Calculated properties

Experimentally, Cd0.75Hg0.25Te (alloy, F-43m) has an optical gap of 1.15 eV (film, electrodeposited as x = 0.72, annealed at 300 C with Hg loss, optical absorption). With HSE06, we obtain for HgCd3Te4 [R3m] a theoretical Eg^dir of 0.910 eV.

Calculations on In3GaSe4 [P3m1, trigonal] with HSE06 yield a theoretical Eg^dir of 0.969 eV.

Calculations on ZrGeO4 [R-3m, rhombohedral] with PBE0@PBE yield a theoretical Eg^dir of 4.193 eV.

Calculations on C10H22MgN4O16P4 [P-1, triclinic] with r2SCAN+D3(BJ) yield a theoretical Eg^dir of 4.659 eV.

With TASK, we obtain for ScSbTe3 [Cmc21, orthorhombic] a theoretical Eg^dir of 1.476 eV.

With LDA, we obtain for C2H8N2 [P21/c] (at 3 GPa) a theoretical Eg^dir of 4.327 eV.

With B3PW91, we obtain for BaBiCuTe3 [Cmcm, orthorhombic] a theoretical Eg^dir of 2.002 eV and a median optical transition energy of 4.216 eV.

Calculations on NaAlSiSe4 [I-4, tetragonal] with DSH yield a theoretical Eg^dir of 4.740 eV.

With HSE06, we obtain for Al2In4SbPAs4 [Cm, monoclinic] a theoretical Eg^dir of 0.965 eV and a harmonic mean of the directional hole effective masses of 0.164 m₀.

With r2SCAN, we obtain for Rb2ZnHgF6 [Fm-3m, cubic] a theoretical Eg^dir of 2.226 eV.

Calculations on Ga5Al3Sb5As3 [Pm, monoclinic] with HSE06 yield a theoretical Eg^dir of 0.593 eV.

With HSEsol, we obtain for ScHSSe [Cmc21, orthorhombic] a theoretical Eg^dir of 2.393 eV.

With PBEsol, we obtain for Cd2Pb2SeTe3 [Amm2, orthorhombic] a theoretical Eg^dir of 0.966 eV.

Calculations on TeSe3O [P1, triclinic] (at 4 GPa) with HSE06 yield a theoretical Eg^dir of 1.738 eV.

With r2SCAN, we obtain for K2CN2 [I4/mmm, tetragonal] a theoretical Eg^dir of 2.495 eV.

Calculations on LaAgSbF [P4/nmm, tetragonal] ([001] axis strained uniaxially by -3%) with HSE06 yield a theoretical Eg^dir of 0.281 eV.

With B3LYP, we obtain for Sn2ZrO4 [P42/mbc, tetragonal] a theoretical Eg^dir of 3.448 eV, a G_Hill of 23.59 GPa, an aggregate Young's modulus Y (VRH) of 62.15 GPa, a second-order elastic constant C11 of 64.40 GPa, a second-order elastic constant C12 of 54.79 GPa and a second-order elastic constant C13 of 29.99 GPa.

When NiTiO3 (R-3) is measured, the ordered moment is 2.25 μB (powder, for Ni, neutron diffraction). With HSE06, we obtain for ilmenite-type NiTiO3 a theoretical Eg^dir of 4.415 eV and a maximum site-projected spin moment of 1.724 μ_B.

Calculations on C2H5N3O3 [Cc, monoclinic] with HISS yield a theoretical Eg^dir of 5.515 eV.

Calculations on C5H8Se3 [C2/c, monoclinic] (in the unit cell of C5H8Te3) with LDA yield a theoretical Eg^dir of 1.782 eV.

Calculations on AgCd2GaTe4 [I-42m, tetragonal] with HSE06 yield a theoretical Eg^dir of 1.397 eV.

Calculations on MgPb3S4 [C2/m] (+2% biaxial strain in the (001) plane, other dimensions held) with HSE06 yield a theoretical Eg^dir of 1.973 eV, a harmonic mean of the directional hole effective masses of 0.264 m₀, a strain energy per atom of 6.901 meV atom⁻¹ and a ⟨σ∥⟩ (tension positive) of 2.203 GPa.

With HSE06+D3, we obtain for C5FeO5 [C2/c, monoclinic] a theoretical Eg^dir of 4.937 eV.

Calculations on Sr3Y4O9 [R3] with HSE06 yield a theoretical Eg^dir of 5.226 eV.

Calculations on C5H8BrIN2OS [P-1, triclinic] with SCAN0 yield a theoretical Eg^dir of 4.357 eV.

With rev-vdW-DF2, we obtain for Sr3Bi2Se6 [R-3m] (+2.4% uniaxial strain along [1-100]) a theoretical Eg^dir of 0.541 eV.

Calculations on BaRa2Al3Si3H3 [R3, rhombohedral] with rMS-RPBEl yield a theoretical Eg^dir of 1.334 eV.

With HSE06, we obtain for Cu2ZnSnSe2Te2 [C2] (+2.25% uniaxial strain along [001], other dimensions held) a theoretical Eg^dir of 0.517 eV.

Calculations on Pb3Hg2S4Te [Imm2, orthorhombic] (in the unit cell of Cd3Hg2S4Te) with HSE06 yield a theoretical Eg^dir of 1.141 eV.

Calculations on SrMg2P2O8 [R3m, rhombohedral] with HSE06 yield a theoretical Eg^dir of 5.433 eV.

With vdW-DF3-opt1, we obtain for AuPF6 [Fm-3m, cubic] a theoretical Eg^dir of 1.126 eV.

With HSEsol, we obtain for Zn3STe2 [P3m1, trigonal] a theoretical Eg^dir of 1.099 eV.